DFT results

According to DFT (PBEsol), cubic ordered Sn₀.₅Ge₂.₅N₄ in F-43m (same cell size and shape as SnSi₅N₈) has a conduction-band effective mass of 0.41 m_0.
According to hybrid DFT (HSE06), Sn4Ge4SeSTe6 in P-1 (+1.2% biaxial strain in the (001) plane) has a theoretical minimum direct energy gap of 0.444 eV.
According to BEEF-vdW, MnFeIr2Co2Pb2 in P-4m2 has a net magnetization of 1.37 Bohr magnetons per atom.
At the r2SCAN+rVV10 level, Si7C5Ge2 in R3m (at 4 GPa) shows a DOS near EF (about ±0.4 eV) of 0.161 states/eV per atom.
According to DFT (PBEsol), C40 WSi₂ (uniaxial strain ε = -1.6% along [1-100]) (remark: doubtful: the gap is so narrow that the bands may be crossed or inverted) has a theoretical minimum direct energy gap of 0.647 eV.
At the rev-vdW-DF2 level, trigonal Ta₂VSnSe₈ in P3m1 shows a net magnetization of 0.09 Bohr magnetons per atom.
At the DFT (PBEsol) level, tetragonal Ba₂ScAgO₄ in P4/mmm shows a total (electronic + ionic) dielectric constant of 20.6.
At the MACE-MPA-0 (machine-learned potential) level, monoclinic Li₂CdGeS₃Te in Cm (remark: without LO-TO splitting) shows a highest phonon wavenumber at q = 0 (without LO–TO splitting) of 340 cm⁻¹.
According to HSE06+D3, tetragonal BiOBr (-1.5% equibiaxial strain in (001)) has an average volume per atom of 21.3 Å3/atom. Experiment gives unstrained BiOBr (P4/nmm) a volume of 20.64 Å³/atom (diffraction).
According to PBEsol+D3(BJ), orthorhombic K₂Li₄SbAs in Pmm2 (+2.25% equibiaxial strain in (001)) has an average volume per atom of 23.3 Å3/atom.
At the DFT (r2SCAN) level, rhombohedral Pb₂La₂ZnW₂O₁₂ in R-3 (remark: doubtful) shows a conduction-band effective mass of 3.39 m_0.
According to r2SCAN+D3(BJ), Bi2Sb2Te3S3 in Pm has an average volume per atom of 29.8 Å3/atom.